Simulation summary

Compound; Space group; System; Method; Theoretical smallest direct gap [eV]; measured
InAlAsSb; Pm, #6; constrained to the GaAlAsSb lattice; B3LYP; 1.220; -
RbAuSe; Cmcm, #63; sheared by +1.5% between the [001] and [010] axes; r²SCAN+D3(BJ); 2.247; -
2H-Si₀.₅Ge₀.₅; -; 2 GPa; HSE06; 1.205; -
ordered Ga₀.₅Al₀.₅N; P3m1, #156; -; PBE+D3; 2.759; -
w-BN; P63mc; +3.38% shear strain between [1-100] and [11-20]; non-SCC DFTB (tight binding); 8.403; BN (hexagonal (layered), P63/mmc): smallest direct gap 6.42 eV (film, 300 K, photocurrent excitation spectroscopy)
ordered Ge₀.₇₅Si₀.₂₅; P-3m1, #164; -; HSE06; 0.830; -
YAl₂N₃; Cmc2₁, #36; +2% strain along [010], no Poisson relaxation; PBE; 2.410; -
BaCdBiF; P4/nmm; +2% uniaxial strain along [001], other dimensions held; PBE0@PBE; 1.473; -
CuAlC₂O₆; R-3, #148; +1.5% (0001) biaxial strain; GW (G0W0 from PBE); 3.400; -
tetragonal lanthanum oxychloride; P4/nmm, #129; -; AM05; 4.162; -
ordered Ge₀.₅Si₂.₅N₄; Pm, #6; -; PBE0; 6.346; -
Cs₂TlGaBr₃F₃; R3m, #160; constrained to the Cs₂TlGaCl₃F₃ lattice; PBE; 1.341; -
InGaAl₂O₆; Cm, #8; +0.5% (001) biaxial strain; HSE06@PBE; 4.447; -
In₃Ga₃Al₂P₈; P3m1, #156; -; LDA; 0.689; -
ZrSnS₄; -; sheet, constrained to the ZrSnSe₄ lattice; PW91; 0.770; -
ordered Cd₀.₅Zn₀.₅S; P-4m2, #115; -; HSE06@PBE; 2.643; -
lanthanum yttrium sulfide (LaYS₃); P3m1, #156; +3.6% strain along [0001], no Poisson relaxation; HSE06; 3.234; unstrained LaYS3 (P21/m): band gap 2.0 eV (at an unstated temperature)
GaAlO₃; Cm, #8; -2.4% (100) biaxial strain; PBE0@PBE; 6.056; GaAlO3 (alloy, R-3c): band gap 6.45 eV (film, XPS energy-loss onset)
3C-silicon carbide; F-43m, #216; +3% (110) biaxial strain; GFN1-xTB (tight binding); 3.517; unstrained SiC (3C, F-43m): smallest direct gap 5.8 eV (X5v-X1c critical point transition, assigned with band calculation, reflectivity)
In₄Al₃GaO₁₂; R3, #146; -; HSE06@PBE; 3.707; -
ordered Sc₀.₅In₀.₅N; P4/mmm, #123; +1% strain along [001], no Poisson relaxation; GW (G0W0 from PBE); 1.667; -
rutile magnesium fluoride; -; under uniaxial strain of +0.8% in the [110] direction; GW (G0W0 from PBE); 11.09; unstrained MgF2 (P42/mnm): band gap 12.2 eV
GeBiSbTe₄; -; sheet; PBE+rVV10L; 1.000; -
NaLaHfZrO₆; I-4, #82; -; r²SCAN; 4.423; -
W2MoO9; Cmmm; +2% biaxial strain in the (010) plane, other dimensions held; HSE06@PBE; 2.469; -
Sn2S3Se; Pm; +1% biaxial strain in the (100) plane; HSE06; 1.887; -
Lu₄PN₃; Pm-3m, #221; -; PBE0; 0.602; -
sodium aurate (NaAuO₂); C2/m, #12; -; SCAN; 2.082; -
pyrochlore Lu2Ti2O7; Fd-3m; -; HSE03; 3.990; -
PbMgO₂; -; sheet; PBEsol; 2.454; -
gallium nitride (GaN); -; (11-20) plane strained biaxially by +3%, remaining dimensions unchanged; GW (G0W0 from PBE); 2.045; unstrained GaN (2H, P63mc): band gap 3.39 eV (300 K)
Li₂SbNbO₆; R-3, #148; +2% strain along [11-20], no Poisson relaxation; PBE; 3.055; -